Computed values

When Te-I is calculated with SevenNet-l3i5+D3(BJ) (machine-learned potential), the volume is 32.2 Å³/atom. Experiment gives Te (P3121) a volume of 33.99 Å³/atom (diffraction).
When Cd6Se5Te [Cm] (+1.6% biaxial strain in the (100) plane) is calculated with bond-order (force field), the volume is 29.0 Å³/atom.
We ran r²SCAN+rVV10 on ScPbPBr2 [P-6m2] and found that its volume is 36.5 Å³/atom.
We ran PET-MAD-S 1.6 (machine-learned potential) on layered α-LiAlO₂ and found that its volume is 8.0 Å³/atom. Experiment gives LiAlO2 (P41212) a volume of 10.52 Å³/atom (diffraction).
When C40 TaSi2 [P6422] (+1.5% uniaxial strain along [1-100]) is calculated with DFT-PBEsol, the volume is 14.5 Å³/atom. In the lab, unstrained TaSi2 (P6422) shows a volume of 14.47 Å³/atom (diffraction).
We ran DFT-PBE on Sr2CuWO6 [Fm-3m] (at 2 GPa) and found that its volume is 12.6 Å³/atom. In the lab, Sr2CuWO6 (I4/m) at ambient pressure shows a volume of 12.32 Å³/atom (diffraction).
We ran PET-OMAD-S (machine-learned potential) on monoclinic Ba₂BiTaO₆ and found that its volume is 15.6 Å³/atom.
We ran MACE-MPA-0 (machine-learned potential) on CaMn2SbBi [P3m1] and found that its volume is 26.7 Å³/atom.
We ran DFT-PBE on MnFePt [Fmm2] and found that its volume is 13.0 Å³/atom.
We ran DFT-PBEsol on HfTiSiGe [Pmmm] and found that its volume is 16.3 Å³/atom.
We ran MACE-MPA-0 (machine-learned potential) on Ca3ZnF8 [Cmmm] (-3.6% biaxial strain in the (100) plane) and found that its volume is 14.6 Å³/atom.
When L10 NiFe [P4/mmm] (relaxed from Cmmm) is calculated with MACE-MPA-0 (machine-learned potential), the volume is 11.4 Å³/atom. In experiments on it, the volume is 11.49 Å³/atom (diffraction).
When Fe2CoNi [P2/m] (+1% uniaxial strain along [010]) is calculated with EAM (force field), the volume is 11.5 Å³/atom.
We ran PET-OMAD-S (machine-learned potential) on CdZn₇S₆Te₂ [P3m1] and found that its volume is 22.0 Å³/atom.
When SrZrO₃ [Amm2] is calculated with CHGNet 0.3.0 (machine-learned potential), the volume is 14.9 Å³/atom. Experimentally, SrZrO3 (Pnma) has a volume of 13.79 Å³/atom (diffraction).
When cubic perovskite PbHfO₃ (at 8 gigapascals) is calculated with SevenNet-l3i5 (machine-learned potential), the volume is 13.7 Å³/atom. When PbHfO3 (Pbam) at ambient pressure is measured, the volume is 14.12 Å³/atom (diffraction).
When wurtzite ZnO [P63mc] is calculated with r²SCAN+D3(BJ), the volume is 11.7 Å³/atom. Experimentally, it has a volume of 11.90 Å³/atom (293 K, diffraction).
When Ti₃Pt₂CuAl₆ [Imm2] is calculated with DFT (LDA), the volume is 14.5 Å³/atom.
When Pt3Fe [P4/mmm] is calculated with EAM (force field), the volume is 13.9 Å³/atom. In experiments on Pt3Fe (Pm-3m), the volume is 14.42 Å³/atom (diffraction).
We ran DFT-PBE on RuCoSi4 [R-3m] (at 2 GPa) and found that its volume is 13.8 Å³/atom.
When Cu₂Co₂N [P4/mmm] is calculated with DFT-PBEsol, the volume is 10.5 Å³/atom.
When BaSnF₆ [R-3] (biaxially strained by +0.75% in the (0001) plane) is calculated with DFT-r2SCAN, the volume is 14.7 Å³/atom.
We ran PET-OMat-S (machine-learned potential) on D019 Fe₃Sn [P6₃/mmc] and found that its volume is 13.9 Å³/atom. Measurements on it find a volume of 13.98 Å³/atom (diffraction).
We ran DFT-PBEsol on alpha-NaH2N [Fddd] (+3% uniaxial strain along [001]) and found that its volume is 11.3 Å³/atom. When unstrained NaH2N (Fddd) is measured, the volume is 11.79 Å³/atom (diffraction).
When ordered Ta₀.₂₅Nb₀.₇₅P [Cc] (ordered, space group Cc, 50% unlike pairs) is calculated with DFT-PBE, the volume is 16.0 Å³/atom.
When Nb₂CS MAX phase [P6₃/mmc] is calculated with DFT-PBEsol, the volume is 13.3 Å³/atom.
When Zr2Ti2Si3Ge [Pm] is calculated with PET-OMat-S (machine-learned potential), the volume is 16.8 Å³/atom.
We ran vdW-DF-C09 on Ge₂SbGaTe₅ [P3m1] (biaxially strained by -1% in the (0001) plane) and found that its volume is 28.1 Å³/atom.
When MgHgZnTe3 [P3m1] is calculated with DFT-PBE, the volume is 33.6 Å³/atom.
We ran rev-vdW-DF2 on Pb₂Si₃C₃Sn₂ [R3m] and found that its volume is 19.1 Å³/atom.
When Ag₃Cu₃Sn₂ [Pm] (biaxially strained by +1.5% in the (001) plane) is calculated with DFT-PBEsol, the volume is 16.3 Å³/atom.
We ran PET-MAD-S 1.6 (machine-learned potential) on Al4C2Si [R3m] (remark: doubtful: it relaxed to a cell whose proportions differ from the given one's by over 8%) and found that its volume is 13.7 Å³/atom.